Al2Ag2Te3S in C2 by r2SCAN+rVV10 → cell volume per atom 27.6 Å3/atom
Os2Ta2Tb in I4/mmm by PBEsol → cell volume per atom 20.0 Å3/atom
Ti5Ni3Li4O16 in Cm by r2SCAN+U+rVV10 → cell volume per atom 9.8 Å3/atom
NbGaGe in Cmcm by r2SCAN+rVV10 → cell volume per atom 16.1 Å3/atom
Ca7CdO16 in P1 by r2SCAN0 → cell volume per atom 12.2 Å3/atom
PtBi17Y6O36 in P1 by r²SCAN → cell volume per atom 17.3 Å3/atom
PdAsSe in Pbcn by HSE06+D3 → cell volume per atom 20.2 Å3/atom [measured: PdAsSe (P213): volume 18.87 Å³/atom (diffraction)]
quadruple perovskite V4Cu3CaO12 by r²SCAN → cell volume per atom 9.6 Å3/atom [measured: volume 9.66 Å³/atom (diffraction)]
MnCu2GeSe4 in Pmn2_1 by r²SCAN → cell volume per atom 22.3 Å3/atom
chalcopyrite AlGaAs2 in I-42d by r²SCAN → cell volume per atom 22.8 Å3/atom
orthorhombic MnBiO3 by r²SCAN → cell volume per atom 11.9 Å3/atom
PrAsO3 in P2_1/m by r2SCAN+rVV10 → cell volume per atom 13.6 Å3/atom
Al3Hf2C4 in P6_3/mmc by LDA → cell volume per atom 11.3 Å3/atom
Ti7VO8(SO4)8 in P1 by r²SCAN → cell volume per atom 13.3 Å3/atom
PtPbBi in P2/m by r²SCAN → cell volume per atom 26.8 Å3/atom
Ca16N8SeF7 in P-1 by HSE06 → cell volume per atom 16.4 Å3/atom
Ba3RhZn3 in Cmcm by r²SCAN → cell volume per atom 32.6 Å3/atom
In5PdDy in P4/mmm by r²SCAN → cell volume per atom 23.2 Å3/atom
SnAl2Y5 in I4/mcm by r2SCAN+rVV10 → cell volume per atom 27.2 Å3/atom
Al3FeSr2O8 in P2_1 by r2SCAN+U → cell volume per atom 14.1 Å3/atom
Sn15Zn16AgAs24N8 in P1 by r²SCAN → cell volume per atom 21.6 Å3/atom
WZnSrBaO6 in F-43m by r²SCAN → cell volume per atom 13.0 Å3/atom
WCo in P63/mmc by r²SCAN → cell volume per atom 12.9 Å3/atom
AlNi3O6 in P-3m1 by r2SCANh → cell volume per atom 9.7 Å3/atom
MgZn2Se2S in Cmc21 by r2SCAN+rVV10 → cell volume per atom 22.5 Å3/atom
Zn3Sr2 in Immm by r²SCAN → cell volume per atom 28.9 Å3/atom
AgGa32SiBi16P15 in P2, nonmagnetic calculation by r2SCAN+rVV10 → cell volume per atom 24.9 Å3/atom
InMg2CuSe4 in Cm by HSE06 → cell volume per atom 25.7 Å3/atom
Cr5S8 in C2/m by r²SCAN → cell volume per atom 17.4 Å3/atom
Sc6Ga3O2 in I4/mmm by r2SCAN+rVV10 → cell volume per atom 17.9 Å3/atom
MoZr5Ba24O36 in P-3 by r²SCAN → cell volume per atom 18.3 Å3/atom
CoHf4Ge in P4/mcc by r²SCAN → cell volume per atom 18.6 Å3/atom